Measurements on CaBr2 (Pnnm) find a = 6.584, b = 6.871, c = 4.342 Å (diffraction, on the paper's own axes) and a density of 3.353 g/cm³ (given as specific gravity). CaCl2-type CaBr2 (Pnnm) was studied in PBEsol, where its a-axis lattice constant equals 6.506 angstrom, its cell length b equals 6.850 angstrom, its length of lattice vector c equals 4.302 angstrom, its ρ equals 3.462 g/cm^3, its average nearest-neighbour interatomic distance equals 2.870 angstrom and its average distance from Br to its 3 nearest neighbors equals 2.877 angstrom.
Experimentally, InAs (F-43m) has a volume of 27.79 Å³/atom (diffraction). Within PBEsol, wurtzite InAs is found to have a cell volume per atom of 28.3 Å3/atom.